PbEuSe₂ in R3̄m, rhombohedral
functional: r2SCAN+rVV10
volume per atom: 28.9 Å³ per atom

Ca₃V₂N₅ in I4/mmm, tetragonal
functional: r2SCAN
volume per atom: 13.5 Å³ per atom

KAu(IO₃)₄ in P1, triclinic
functional: r2SCAN
volume per atom: 16.6 Å³ per atom

Sr₂Co(BO₃)₂ in C2/m, monoclinic
functional: r2SCAN+U
volume per atom: 11.4 Å³ per atom

Ba3Si2O4Te3 in R3m
functional: HSEsol
volume per atom: 24.7 Å³ per atom

HgSe in P42/n
functional: r2SCAN+rVV10
volume per atom: 29.9 Å³ per atom
experiment: HgSe (F-43m): volume = 27.98 Å³/atom (diffraction)

U₃HfSb₅ in P6₃/mcm, hexagonal
functional: PBE
volume per atom: 25.4 Å³ per atom

YSbF₈ in P2/m, monoclinic
functional: PBE
volume per atom: 22.8 Å³ per atom